Calculations on P on the Si site (site 3 of 6) in ordered Sn0.3Ge0.1Si0.6 [No. 8] (1 out of 18) with DFT (r2SCAN) yield a unit cell dimension a of 7.136 Å, a unit-cell parameter b of 4.118 Å, a c of 16.85 Å, an average of the 4 shortest interatomic distances from the doping site of 2.524 Å and a relative change in volume per atom of -0.039 %. With DFT (r2SCAN), we obtain for Cl on the Se site in famatinite-type Cu3AsSe4 (1 out of 16) a unit cell dimension a of 5.546 Å, a c of 11.16 Å, an average of the 4 shortest interatomic distances from the doping site of 2.552 Å and a relative change in volume per atom of 0.175 %. With DFT (r2SCAN), we obtain for P on the Te site in nickel(II) telluride [No. 160] (1 out of 15) a unit cell dimension a of 10.39 Å, a c of 3.588 Å, an average of the 5 shortest interatomic distances from the doping site of 2.313 Å and a relative change in volume per atom of -2.042 %. Calculations on CdHgTe2 [Pnma] with DFT (PBEsol) yield a unit cell dimension a of 11.62 Å, a unit-cell parameter b of 4.602 Å, a c of 12.03 Å, a density of 5.870 g/cm³, an average nearest-neighbour interatomic distance of 2.753 Å and a shortest interatomic contact of 2.748 Å. Calculations on Hf on the Au site in TiAu4 [No. 87] (6.25% Hf doping) with DFT (r2SCAN) yield a unit cell dimension a of 6.546 Å, a c of 4.020 Å, an average of the 12 shortest interatomic distances from the doping site of 2.909 Å and a relative change in volume per atom of 1.608 %. Calculations on NaCd2InS4 [No. 121] with hybrid DFT (HSE06) yield a unit cell dimension a of 6.066 Å, a c of 11.36 Å, a density of 3.902 g/cm³, an average nearest-neighbour interatomic distance of 2.521 Å and a shortest interatomic contact of 2.467 Å. With hybrid DFT (HSE06), we obtain for As on the N site (next to 3 B) in AlB4N5 [No. 44] (1 out of 25) a unit cell dimension a of 2.679 Å, a unit-cell parameter b of 13.50 Å, a c of 3.813 Å, an average of the 3 shortest interatomic distances from the doping site of 1.885 Å and a relative change in volume per atom of 4.049 %. With DFT (PBEsol), we obtain for O on the B site in Ba2Pt6BGe [No. 166] (1 out of 4) a unit cell dimension a of 6.028 Å, a c of 18.04 Å, an average of the 6 shortest interatomic distances from the doping site of 2.503 Å and a relative change in volume per atom of -0.092 %. Calculations on BaGe3 [No. 139] with DFT (r2SCAN) yield a unit cell dimension a of 7.766 Å and a c of 12.97 Å. In experiments on it, a = 7.826, c = 12.795 Å (293 K, synchrotron powder XRD). With DFT (r2SCAN), we obtain for TaV2 Laves phase [No. 227] a unit cell dimension a of 7.109 Å. In the lab, it shows a = 7.16 Å (diffraction). Calculations on K2TlPO4 [No. 44] with hybrid DFT (HSE06) yield a unit cell dimension a of 5.716 Å, a unit-cell parameter b of 8.188 Å, a c of 6.068 Å, a density of 4.415 g/cm³, an average nearest-neighbour interatomic distance of 1.930 Å and a shortest interatomic contact of 1.538 Å. Calculations on CaYNi2As2 [No. 194] with DFT (r2SCAN) yield a unit cell dimension a of 4.012 Å and a c of 16.13 Å. Calculations on Ir on the Si site in beta-cristobalite silicon dioxide [No. 122] (1 out of 16) with DFT (PBEsol) yield a unit cell dimension a of 5.103 Å, a c of 7.002 Å, an average of the 4 shortest interatomic distances from the doping site of 1.885 Å and a relative change in volume per atom of 0.046 %. Calculations on Rh substituting for V in ilmenite-type CuVO3 [R-3] (1 in 8) with DFT (r2SCAN) yield a unit cell dimension a of 4.943 Å, a c of 14.04 Å, an average of the 3 shortest interatomic distances from the doping site of 2.000 Å and a relative change in volume per atom of 0.445 %. Calculations on Ta on the Ti site in MgTiPd [No. 129] (1 out of 8) with DFT (r2SCAN) yield a unit cell dimension a of 3.163 Å, a c of 10.09 Å, an average of the 14 shortest interatomic distances from the doping site of 2.944 Å and a relative change in volume per atom of 0.371 %. Calculations on MgO3 [No. 41] with hybrid DFT (HSE06) yield a unit cell dimension a of 5.368 Å, a unit-cell parameter b of 5.501 Å, a c of 5.076 Å, a density of 3.204 g/cm³, an average nearest-neighbour interatomic distance of 1.597 Å and an average distance between Mg and its 12 nearest neighbours of 2.432 Å. With DFT (r2SCAN), we obtain for As on the Se site in Zn3SSe2 [No. 119] (1 out of 10) a unit cell dimension a of 3.925 Å, a c of 16.85 Å, an average of the 4 shortest interatomic distances from the doping site of 2.414 Å and a relative change in volume per atom of -0.051 %. With DFT (r2SCAN), we obtain for Pb substituting for As (site 2 of 3) in Ca2Pt3CuAs4 [C222] (1 in 12) a unit cell dimension a of 6.066 Å, a unit-cell parameter b of 6.066 Å, a c of 10.48 Å, an average of the 4 shortest interatomic distances from the doping site of 2.737 Å and a relative change in volume per atom of 1.852 %. With r2SCAN+rVV10, we obtain for Nb4WSe10 [No. 8] a unit cell dimension a of 5.943 Å, a unit-cell parameter b of 3.431 Å and a c of 32.17 Å. Calculations on SrPd6Sb4 [No. 187] with DFT (PBEsol) yield a unit cell dimension a of 7.620 Å and a c of 4.237 Å. Calculations on As on the Te site in AgCu2SbTe4 [No. 121] (1 out of 20) with DFT (r2SCAN) yield a unit cell dimension a of 6.189 Å, a c of 12.17 Å, an average of the 4 shortest interatomic distances from the doping site of 2.465 Å and a relative change in volume per atom of -1.400 %. Calculations on Ir substituting for Co (next to 6 Sc and 3 Zn) in ScCoZn [P31m] (1 in 9) with DFT (r2SCAN) yield a unit cell dimension a of 6.654 Å, a c of 3.581 Å, an average of the 9 shortest interatomic distances from the doping site of 2.686 Å and a relative change in volume per atom of 1.295 %. With DFT (r2SCAN), we obtain for Cu on the Fe site in iron monoaluminide [No. 221] (1 out of 16) (remark: doubtful) a unit cell dimension a of 2.893 Å and a relative change in volume per atom of 4.518 %. Calculations on MnSn2SbO8 [No. 65] with DFT (r2SCAN) yield a unit cell dimension a of 6.515 Å, a unit-cell parameter b of 6.626 Å and a c of 6.380 Å. Calculations on V substituting for Se (site 1 of 2) in gamma-InSe [R3m] (1 in 14) with r2SCAN+D3(BJ) yield a unit cell dimension a of 4.008 Å, a c of 24.52 Å, an average of the 3 shortest interatomic distances from the doping site of 2.831 Å and a relative change in volume per atom of -4.168 %. With DFT (r2SCAN), we obtain for Hf5Ru4Zn [P4/mmm] a unit cell dimension a of 3.230 Å and a c of 16.31 Å. With r2SCAN+D3(BJ), we obtain for 1T-niobium diselenide [No. 164] a unit cell dimension a of 3.483 Å and a c of 6.248 Å. In experiments on it, a = 3.53, c = 6.29 Å (1T). With hybrid DFT (HSE06), we obtain for LiVSi2O6 clinopyroxene [No. 15] a unit cell dimension a of 9.654 Å, a unit-cell parameter b of 8.794 Å, a c of 5.295 Å, a density of 3.322 g/cm³, an average nearest-neighbour interatomic distance of 1.691 Å and an interaxial angle β in the conventional cell of 110.9 deg. Experimentally, LiVSi2O6 (C2/c) has a = 9.63, b = 8.585, c = 5.308 Å (single crystal, 293 K, single-crystal X-ray diffraction, on the paper's own axes). With DFT (PBEsol), we obtain for LaMnSbO6 [No. 149] a unit cell dimension a of 5.119 Å and a c of 5.183 Å. Calculations on InAlPAs [No. 25] with DFT (r2SCAN) yield a unit cell dimension a of 4.082 Å, a unit-cell parameter b of 4.096 Å and a c of 11.59 Å. Calculations on Cu3Au-type Pt3In with DFT (r2SCAN) yield a unit cell dimension a of 4.014 Å. As measured, it has a = 3.99 Å (Cu3Au type). Calculations on VMnFeCo [No. 216] with DFT (r2SCAN) (remark: doubtful) yield a unit cell dimension a of 5.823 Å.